Formula; Symmetry; Case; Functional; Remark; Result; experimental value
C3HfTa2V; R3m, #160; -; r²SCAN; -; formation energy -0.70 eV/atom; -
Al2As2Ca; R-3m, #166; +5.4% shear strain between [1-100] and [11-20]; GGA-PBEsol; -; "strain energy 9.962 meV/atom; shear stress 2.570 GPa"; -
Au4BiSbSn2; Fmmm, #69; -; LDA; -; density of electronic states g(E) within roughly 0.4 eV on either side of the Fermi level 0.460 states/eV per atom; -
Gd2CN2O2; P-3m1; -1.6% biaxial strain in the (0001) plane; GGA-PBEsol; -; "unit cell dimension a 3.694 Å; length of lattice vector c 8.271 Å; D_calc 6.565 g/cm^3; ⟨d_NN⟩ 1.802 Å; d_min(Gd–first shell) 2.228 Å; d_max from Gd to its first coordination shell 2.560 Å"; unstrained Gd2CN2O2 (P-3m1): a = 3.781 Å (powder X-ray diffraction)
AgCuGa4Pt2; Pm, #6; -; MACE-MPA-0 (machine-learned potential); -; formation energy -0.34 eV/atom; -
NaNbO6PbSr; F-43m, #216; -; GGA-PBEsol; -; computed direct band gap 1.846 eV; -
Ge3Mg2S6Zn; P2/m, #10; -; r²SCAN; -; "D_calc 3.960 g/cm^3; ⟨d_NN⟩ 2.623 Å; unit cell dimension a 6.452 Å; unit-cell parameter b 3.730 Å; length of lattice vector c 9.135 Å; cell angle beta (conventional cell) 90.08 deg"; -
AgCu6Ni; P2/m, #10; at 7.5 GPa; HSE; -; density of electronic states g(E) within roughly 0.2 eV on either side of the Fermi level 0.231 states/eV per atom; -
CdO3Sr2; I4/mmm, #139; -; LDA; doubtful; hole effective mass (harmonic mean over directions) 1.290 m_0; -
LaMgNO; Pca21, #29; -; HSE; -; computed direct band gap 2.573 eV; -
GeN4Y2Zn; I-42m, #121; -; HSE; -; min. optical phonon freq. at Γ (imag. as negative) 142.3 cm^-1; -
MgZn3SeTe3; P3m1; on the lattice of MgCd3SeTe3; PET-MAD-S 1.6 (machine-learned potential); -; "G_VRH 16.62 GPa; Hill-averaged Young's modulus 39.73 GPa; elastic modulus C11 42.43 GPa; elastic modulus C12 12.45 GPa; elastic modulus C13 7.56 GPa; elastic modulus C33 55.99 GPa"; -
Nb2Se8TaW; Imm2, #44; -; rev-vdW-DF2; -; formation energy -0.77 eV/atom; -
AgI4; C2/m, #12; -; SCAN+rVV10; doubtful: it includes the strain energy of another functional's geometry; formation energy -0.32 eV/atom; -
Ca2CoPtN; P4/mmm; -; HSE; -; "density of electronic states g(E) within roughly 0.2 eV on either side of the Fermi level 0.191 states/eV per atom; G_VRH 48.23 GPa; Hill-averaged Young's modulus 123.5 GPa; elastic modulus C11 145.0 GPa; elastic modulus C12 36.98 GPa; elastic modulus C13 49.27 GPa"; -
HgSnBi; I4mm; -; MACE-MPA-0 (machine-learned potential); -; "elastic modulus C11 35.59 GPa; elastic modulus C12 22.33 GPa; elastic modulus C13 23.39 GPa; elastic modulus C33 26.71 GPa; elastic modulus C44 -2.57 GPa"; -
InLa2Te; R-3m, #166; -; GGA-PBEsol; -; volume per atom 33.3 A^3/atom; -
Cd3HgSSe3; P3m1; -; r²SCAN; -; m_e* 0.07 m_0; -
Li9NS3; Pm-3m; -; LAK; -; volume per atom 12.8 A^3/atom; -
Ge2Mo2W; P4/mbm, #127; on the lattice of Ti2WGe2; GGA-PBEsol; -; bulk modulus B 211 GPa; -
PbSn4Te5; C2/m; -; HSE; -; computed direct band gap 0.396 eV; -
Bi2AlS4I; C2/m; +1% biaxial strain in the (001) plane; r²SCAN; -; "d_max from S to its first coordination shell 2.668 Å; ε_⊥ (normal to the (001) plane) -0.812 %"; -
CoNi4W3; P4/mmm, #123; -; GGA-PBEsol; doubtful; "magnetocrystalline anisotropy energy (positive for an easy axis) -0.036 meV/atom; E_MCA/V (easy axis positive) -0.471 MJ/m³"; -
cubic PbZrO3; Pm-3m; -; GGA-PBEsol; -; volume per atom 14.2 A^3/atom; PbZrO3 (Pbam): volume = 14.27 Å³/atom (100 K, diffraction)
ClO4Sb2Sc; P4/mmm, #123; on the lattice of LuSb2O4Cl; r²SCAN; -; "G_VRH 43.91 GPa; Hill-averaged Young's modulus 110.0 GPa; elastic modulus C11 183.5 GPa; elastic modulus C12 103.6 GPa; elastic modulus C13 23.98 GPa"; -
Cl8PbSrZn2; I-4, #82; on the lattice of SrCaZn2Cl8; r²SCAN; -; "strong optical absorption onset E_onset at 10 μm⁻¹ 5.032 eV; reflectance (589 nm) 10.78 %; refractive index at 589 nm 1.978; optical constant k at λ = 589 nm 0.000; refractive index at 193 nm 1.996; optical constant k at λ = 193 nm 1.100"; -
BGa2Mn2Y2; C2/m, #12; +0.5% biaxial strain in the (100) plane; HSE; -; "density of electronic states g(E) within roughly 0.2 eV on either side of the Fermi level 0.365 states/eV per atom; strain energy 0.546 meV/atom; average in-plane normal stress (+ tensile, − compressive) 0.998 GPa"; -
PtS2; R-3m; -; evGW0@PBEsol; -; computed band gap 2.21 eV; PtS2 (P-3m1): band gap = 0.95 eV (layer-type structure)
AuGa2; Cmce, #64; -; r²SCAN; -; density of electronic states g(E) within roughly 0.4 eV on either side of the Fermi level 0.301 states/eV per atom; -
Al2Ga6N5Sb3; R3m, #160; -; r²SCAN; -; density of electronic states g(E) within roughly 0.4 eV on either side of the Fermi level 0.155 states/eV per atom; -
BaBiO3; Pm-3m, #221; -; WC; -; density of electronic states g(E) within roughly 0.2 eV on either side of the Fermi level 0.165 states/eV per atom; -
CaO4Ru; I41/amd, #141; -2% biaxial strain in the (001) plane; HSE; -; computed band gap 2.41 eV; -